DFT results

α-cesium lead chloride ((001) biaxial strain, ε = +0.5%) was studied in r2SCAN meta-GGA, where its calculated band gap equals 2.5 eV. rhombohedral LaInH6 [R-3m] was studied in r²SCAN+rVV10, where its calculated band gap equals 0.0 eV. Within MS1, monoclinic copper germanium sulfide ((100) biaxial strain, ε = -1%) is found to have a calculated band gap of 0.6 eV. In the lab, unstrained Cu2GeS3 (Cc) shows a band gap of 1.65 eV (powder, 295 K, quantum-efficiency edge). Within HSE06 hybrid DFT, PdTe [P63mc] (remark: doubtful: it relaxed to a cell whose proportions differ from the given one's by over 8%) is found to have a calculated band gap of 0.0 eV. As measured, PdTe (P63/mmc) has a band gap of 0 eV (a metal, no gap).